DFT results

At the PBE level, CoFe [Pm-3m] shows a net spin moment of 2.26 μ_B/atom. As measured, CoFe (Pm-3m) has a saturation moment per atom of 2.4 μB (nearly complete atomic order). At the r²SCAN level, LuVHg [Fmm2] (-3% biaxial strain in the (010) plane) shows a net spin moment of 0.00 μ_B/atom. At the PBEsol level, ordered Ta<sub>0.25</sub>Nb<sub>0.75</sub>Co<sub>2</sub> [R3m] shows a net spin moment of 0.20 μ_B/atom. According to AM05, VO<sub>2</sub> [P4<sub>2</sub>/mnm] (with the lattice vectors of NbO<sub>2</sub>) has a net spin moment of 0.33 μ_B/atom. According to LDA, SrMnPb<sub>2</sub> [I4/mmm] (remark: not the ground state) has a net spin moment of 0.82 μ_B/atom. At the r²SCAN level, Fe<sub>3</sub>N<sub>4</sub> [Fd-3m] shows a net spin moment of 0.17 μ_B/atom. According to PBE, Ba<sub>2</sub>Mn<sub>3</sub>As<sub>2</sub>O<sub>2</sub> [I4/mmm] (with the lattice vectors of Ba<sub>2</sub>Zn<sub>3</sub>As<sub>2</sub>O<sub>2</sub>) has a net spin moment of 1.02 μ_B/atom. At the r²SCAN level, TiCo2Al [P4/mmm] shows a net spin moment of 0.25 μ_B/atom. In the lab, TiCo2Al (Fm-3m) shows a saturation moment per atom of 0.185 μB. At the PBE+U level, FeCo<sub>3</sub>Zn<sub>4</sub>O<sub>8</sub> [Cm] shows a net spin moment of 0.44 μ_B/atom. According to r²SCAN, TiTaO4 [Cmmm] has a net spin moment of 0.13 μ_B/atom. At the LDA level, TiRhAl<sub>2</sub> [I4/mmm] shows a net spin moment of 0.31 μ_B/atom. At the PBEsol level, HCrO<sub>2</sub> [Pm] (+1.2% uniaxial deformation along [001]) shows a net spin moment of 0.00 μ_B/atom. At the PBE level, ordered Ta<sub>0.5</sub>Nb<sub>0.5</sub>Co<sub>2</sub> [F-43m] shows a net spin moment of 0.16 μ_B/atom. According to RPBE, Mn2SiWO7 [Cm] has a net spin moment of 0.91 μ_B/atom. According to mBJ, PbFe<sub>2</sub>SnO<sub>6</sub> [R3] has a net spin moment of 0.00 μ_B/atom. At the PBEsol level, Be3MnAu3Hg [R3] (+3% biaxial strain in the (0001) plane, other dimensions held) shows a net spin moment of 0.00 μ_B/atom. According to PBEsol, YVAs<sub>2</sub> [P4/mmm] has a net spin moment of 0.00 μ_B/atom. According to SCAN, MnFeNi<sub>6</sub> [P4/mmm] ((001)-plane biaxial strain: -0.5%) has a net spin moment of 1.35 μ_B/atom. At the PBE level, LaBiFe<sub>2</sub>O<sub>6</sub> [R32] shows a net spin moment of 0.63 μ_B/atom. At the PW91 level, LuRhCo [Imma] shows a net spin moment of 0.20 μ_B/atom. At the r²SCAN level, Mo<sub>4</sub>InSe<sub>8</sub> [F-43m] (+3% uniaxial deformation along [110]) (remark: doubtful: the cells may differ in a second way, such as a distortion that only some of them made, so their differences needn't come from the stated change) shows a net spin moment of 0.08 μ_B/atom. According to PBE, MoMn [R-3m] (remark: not the ground state) has a net spin moment of 0.77 μ_B/atom. According to PBE, RuCo<sub>2</sub>Cu [Cm] has a net spin moment of 0.94 μ_B/atom. According to LDA, SrMn<sub>2</sub>As<sub>2</sub> [P-3m1] (remark: not the ground state) has a net spin moment of 0.84 μ_B/atom. According to PBEsol, Ca<sub>2</sub>CrO<sub>4</sub> [I4/mmm] (+3% (001) biaxial strain, out-of-plane dimension fixed) has a net spin moment of 0.28 μ_B/atom. At the PBE level, CrFeB<sub>2</sub> [I4<sub>1</sub>md] (+2% uniaxial deformation along [110]) shows a net spin moment of 0.49 μ_B/atom. According to RPBE, MnRh<sub>2</sub>Sn [Fm-3m] (with the lattice vectors of MnRh<sub>2</sub>Ge) has a net spin moment of 1.15 μ_B/atom. Experimentally, unstrained MnRh2Sn (L21, Fm-3m) has a saturation moment per atom of 0.775 μB (spontaneous magnetisation at 4.2 or 5 K). At the LAK level, Co<sub>15</sub>Al<sub>4</sub> [P4/mmm] shows a net spin moment of 1.29 μ_B/atom. According to PBEsol, LaCrGe<sub>3</sub> [P6<sub>3</sub>/mmc] has a net spin moment of 0.24 μ_B/atom. As measured, LaCrGe3 (P63/mmc) has a saturation moment per atom of 0.25 μB (hexagonal). According to RPBE, a sheet of CrCl<sub>3</sub> (with the lattice vectors of CrBr<sub>3</sub>) has a net spin moment of 0.75 μ_B/atom. According to LDA, IrMoO4 [Cmmm] (at 20 GPa) (remark: not the ground state) has a net spin moment of 0.06 μ_B/atom. At the r²SCAN level, K<sub>2</sub>OsBr<sub>6</sub> [Fm-3m] (+2% uniaxial deformation along [001]) shows a net spin moment of 0.22 μ_B/atom.